Computed values

In4P2AsSb in P-4m2 (+1.5% biaxial strain in the (001) plane) was studied in GFN1-xTB (tight binding), where its strain-induced change in total energy equals 2.176 meV/atom and its average in-plane stress (tensile positive) equals 0.800 GPa. Ga5P2As2Sb in R3m, No. 160 (-3% biaxial strain in the (0001) plane) was studied in PBE, where its strain-induced change in total energy equals 20.59 meV/atom and its average in-plane stress (tensile positive) equals -4.602 GPa. Within PBE+D3(BJ), ordered Ga0.75Al0.25N in Pm, No. 6 is found to have an electron effective mass of 0.20 mₑ. Ni5Au3 in I4/mmm (-1% biaxial strain in the (110) plane) was studied in PBE, where its magnetic moment equals 0.28 μ_B/atom. Within GFN1-xTB (tight binding), WMo2S4Se2 in P3m1 (remark: doubtful: it relaxed to a cell whose proportions differ from the given one's by over 8%) is found to have an average volume per atom of 17.9 Å³/atom. Within PBE, cubic perovskite sodium tantalum oxide (+3% uniaxial strain along [001]) is found to have an average volume per atom of 12.9 Å³/atom. As measured, unstrained NaTaO3 (Pm-3m) has a volume of 12.15 Å³/atom (diffraction). 2-manganese tetraphosphide was studied in PBEsol, where its calculated electronic band gap equals 0.44 eV. In the lab, MnP4 (monoclinic 8-layer (8L), C2/c) shows a band gap of 0.28 eV (single crystal, thermal gap, twice the resistivity activation energy, resistivity vs temperature). strontium aluminum tantalate (Sr2AlTaO6) in P4/mmm, No. 123 (on the lattice of Sr2ScTaO6) was studied in r2SCAN (remark: doubtful), where its electron effective mass equals 0.46 mₑ.